{"compound": "RbAu intermetallic", "space_group": "Pm-3m", "system": "(110) slab, 17.8 Å film", "method": "TPSS", "VBM depth below vacuum [eV]": 3.40}
{"compound": "cesium mercury bromide CsHgBr3", "space_group": "Pm-3m", "method": "PBE+D3(BJ)", "volume [Å³/atom]": 35.4, "lab value": "volume = 38.42 Å³/atom (diffraction)"}
{"compound": "ScGe2SbS5", "space_group": "P3m1", "system": "two-dimensional structure, 2 layers", "method": "rev-vdW-DF2", "remark": "doubtful", "WF [eV]": 6.61}
{"compound": "lithium manganese niobium oxide LiMnNbO4", "space_group": "P4322", "system": "N_{O} defect (site 1 of 2), 1 in 16", "method": "PBE", "ΔE_sub [eV]": 3.54}